| Compound | Symmetry | experiment | Functional | Volume [A^3/atom] |
|---|---|---|---|---|
| monoclinic LaCCl | C2/m | - | r²SCAN+rVV10 | 23.1 |
| monoclinic CaSb<sub>2</sub>F<sub>8</sub> | C2/m | - | r²SCAN+rVV10 | 15.5 |
| orthorhombic Ba<sub>3</sub>WN<sub>4</sub> | Pbca | - | DFT (r2SCAN) | 21.7 |
| orthorhombic TiV<sub>2</sub>C<sub>3</sub> | Immm | - | DFT (r2SCAN) | 9.3 |
| orthorhombic Sc<sub>6</sub>Ni<sub>2</sub>Rh | Immm | - | DFT (r2SCAN) | 18.9 |
| 2H-cuprous chromite | - | volume 10.92 Å³/atom (diffraction) | r²SCAN+U | 10.9 |
| cubic LiBC<sub>4</sub>N<sub>4</sub> (lithium tetracyanoborate) | P-43m | - | hybrid DFT (HSE06) | 16.7 |
| chalcopyrite copper gallium sulfide | I-42d | volume 18.75 Å³/atom (diffraction) | r²SCAN+rVV10 | 18.4 |